First-principles data

- kesterite-type CZTS, -2.25% uniaxial strain along [001]: DFT (PBEsol) E_strained − E_unstrained 1.612 meV per atom, uniaxial stress (+ tensile, − compressive) -1.126 GPa
- hcp scandium in P6_3/mmc, No. 194: DFT (PBE) DOS near E_F (about ±0.2 eV) 2.016 states/eV per atom, average v_F 2.286 10⁵ m/s
- ordered W0.25Mo0.75S2 in Pmm2, No. 25: MACE-MPA-0+D3(BJ) (machine-learned potential) bulk modulus B 74 GPa
- magnesium chloride (MgCl2) in P4_2/mnm, No. 136, +1% biaxial strain in the (001) plane: HSE06@PBE computed VBM–CBM gap 5.92 eV; vs observed: unstrained MgCl2 (R-3m): band gap 7.5 eV (estimated from Cl K X-ray emission and absorption spectra)